Computed values

When KGaO2 (I-42d) is calculated with LDA, the atomic volume is 14.2 A^3/atom. As measured, KGaO2 (Pbca) has a volume of 15.07 Å³/atom (diffraction).
When Sr2RuAuSi2 (P-4m2) is calculated with PBEsol, the atomic volume is 23.2 A^3/atom.
When ordered Ba0.5Ca0.5BiO2I (Amm2) is calculated with MACE-MPA-0 (machine-learned potential), the atomic volume is 24.4 A^3/atom.
We ran PBEsol on K2BaSrI6 (R3) and found that its atomic volume is 48.5 A^3/atom.
We ran PET-OMAD-S (machine-learned potential) on Mo2Si (I4/mcm) and found that its atomic volume is 14.2 A^3/atom.
When Al2SnSi3O11 (P1) is calculated with rVV10, the atomic volume is 13.6 A^3/atom.
When MgCd6SeTe6 (R3m) is calculated with PET-OMat-S+D3(BJ) (machine-learned potential), the atomic volume is 33.4 A^3/atom.
When famatinite Cu3SbS4 (I-42m) (+2.4% biaxial strain in the (100) plane) is calculated with r²SCAN, the atomic volume is 19.7 A^3/atom. Experiment gives unstrained Cu3SbS4 (I-42m) a volume of 19.49 Å³/atom (diffraction).
We ran r2SCAN+D3(BJ) on Y2O2IBr (C2/m) and found that its atomic volume is 22.3 A^3/atom.
We ran r²SCAN on PbLaNaSeTe2 (Cmcm) and found that its atomic volume is 31.8 A^3/atom.
We ran PBEsol on Ta2GaC MAX phase (P63/mmc) (-1.2% uniaxial strain along [1-100]) and found that its atomic volume is 13.9 A^3/atom.
When Ti2PtAl3 (R-3m) is calculated with TM, the atomic volume is 15.4 A^3/atom.
When BaNiGa2 (R-3m) is calculated with PET-OMat-S (machine-learned potential), the atomic volume is 23.2 A^3/atom.
When ReAlB4 (P6/mmm) is calculated with r²SCAN, the atomic volume is 8.5 A^3/atom.
When YLuAgO2 (I4mm) is calculated with MACE-MPA-0 (machine-learned potential), the atomic volume is 18.0 A^3/atom.
When MnP-type PtSi is calculated with HISS, the atomic volume is 14.7 A^3/atom. Experimentally, it has a volume of 14.95 Å³/atom (diffraction).
We ran PBEsol+D3(BJ) on wurtzite-kesterite Ag2ZnSnS4 and found that its atomic volume is 21.7 A^3/atom.
We ran PBEsol on AgInSTe (I212121) and found that its atomic volume is 28.0 A^3/atom.
We ran HSE06 on NbCoNiAl (F-43m) (remark: doubtful) and found that its atomic volume is 13.4 A^3/atom.
We ran HSE06+D3(BJ) on TiSn3Se8 (P2/m) (+3.6% uniaxial strain along [100]) and found that its atomic volume is 24.0 A^3/atom.
When Pt4Pd3Al (I4/mmm) is calculated with SevenNet-0 (machine-learned potential), the atomic volume is 15.4 A^3/atom.
We ran HSE12s on ordered Ta0.75Nb0.25Rh (I4/mmm) and found that its atomic volume is 15.4 A^3/atom.
When K6PbGeSe6 (Cm) is calculated with r²SCAN, the atomic volume is 33.6 A^3/atom.
When CSi11 (P-4m2) is calculated with PET-OMat-S (machine-learned potential), the atomic volume is 18.5 A^3/atom.
We ran LDA on Pb4Se2TeS (Cm) and found that its atomic volume is 27.6 A^3/atom.
We ran PBEsol on TiPtCoAl (F-43m) (remark: not the ground state) and found that its atomic volume is 13.6 A^3/atom.
When Ca2PF (Pmmn) (+1% biaxial strain in the (001) plane) is calculated with MACE-MPA-0 (machine-learned potential), the atomic volume is 21.7 A^3/atom.
We ran r2SCAN+D3(BJ) on ordered Ti0.25Zr0.75S0.25Se1.75 (P3m1) and found that its atomic volume is 24.3 A^3/atom.
We ran HSE06 on ordered Sr0.5Ca0.5O2 (P2/c) and found that its atomic volume is 13.9 A^3/atom.
When MgRuGe2O6 (C2/m) is calculated with PBEsol, the atomic volume is 10.9 A^3/atom.
When CsLi2Sb (R-3m) is calculated with AM05, the atomic volume is 32.3 A^3/atom.
We ran r²SCAN on Cs4Br2IClF4 (Amm2) and found that its atomic volume is 31.5 A^3/atom.